Calculated properties

Experimentally, Ti (P63/mmc) has a volume of 17.66 Å³/atom (diffraction). Within MACE-MPA-0 (machine-learned potential), Ti [Fm-3m] is found to have a mean atomic volume of 17.4 Å^3/atom.
Sr4MgSe5 [I4/mmm] was studied in TPSS, where its hole eff. mass (directional harmonic avg.) equals 0.492 m_e.
CrMgCl6 [R-3] was studied in PBEsol, where its ΔE_f equals -1.22 eV per atom.
Within PBEsol, Pt2Ni3Co5 [Amm2] is found to have a density of states within about 0.2 eV of the Fermi energy of 1.024 states/eV per atom, a DOS spin polarization near E_F of -67.78 % and a largest on-site spin moment of 1.811 μ_B.
HgZn3MnZr [R3m] (+2.4% uniaxial strain along [0001]) was studied in WC, where its density of states within about 0.2 eV of the Fermi energy equals 0.485 states/eV per atom, its DOS spin polarization near E_F equals -31.65 % and its largest on-site spin moment equals 2.554 μ_B.
TiHfF6 [Fm-3m] was studied in r2SCAN, where its a-axis length equals 8.165 angstrom, its density ρ equals 4.153 g/cm3 and its nearest-neighbor distance averaged over all atoms equals 2.008 angstrom.
HfSe3 [P2_1/m] (-3% biaxial strain in the (001) plane) was studied in HSE06+D3(BJ) (remark: doubtful), where its theoretical min. direct gap equals 0.930 eV.
Zn5MgSiO8 [Immm] was studied in PBEsol, where its hole eff. mass (directional harmonic avg.) equals 0.873 m_e and its median optical transition energy equals 8.968 eV.